DFT results

compound & space group & case & theory & result & measured \\
\hline
AlYS₃ (100) surface & Pnma & - & r2SCAN & E_surf 0.70 J/m² & - \\
C11b PdZr₂ & - & - & r2SCAN & volume per atom 20.0 A^3/atom & volume 19.87 Å³/atom (diffraction) \\
Sc₃Cu₂AgSe₆ (001) surface & C2/m & - & r2SCAN & ionization potential (IP) 4.65 eV & - \\
Tl₃Rh & P4₂/mnm & - & r2SCAN & ΔH_f 0.00 eV/atom & - \\
CdTiO3 & Pmc21 & - & r2SCANh, of the electrons alone, at long wavelengths & optical birefringence 0.030; n 2.390 & - \\
NbTaBaSe₄ & Pbcm & temperature: 300 & Boltzmann equation in r2SCAN & r2SCAN BTE lattice thermal conductivity at 300 K, averaged over x, y and z 3.67 W/(m·K); lowest principal lattice thermal conductivity at 300 K from the phonon Boltzmann equation with r2SCAN force constants 1.90 W/(m·K); ratio of κ_L in the most conductive direction to that in the least conductive at 300 K (Boltzmann transport, r²SCAN) 2.52; r2SCAN Boltzmann-equation mean phonon linewidth relative to frequency at 300 K 0.81 %; relative coherence contribution to the lattice thermal conductivity at 300 K (BTE, r2SCAN) 2.11 % & - \\
MoO3 & Ama2 & - & r2SCAN+U & volume per atom 15.9 A^3/atom & MoO3 (Pnma): volume 12.69 Å³/atom (diffraction) \\
HgTe₃ & C2 & temperature: 300, bands: hse06, carriers: electrons, doping: 19 & phonons at Γ and the response to a field (r2SCAN+rVV10) & effective energy of the polar optical phonons 11 meV & - \\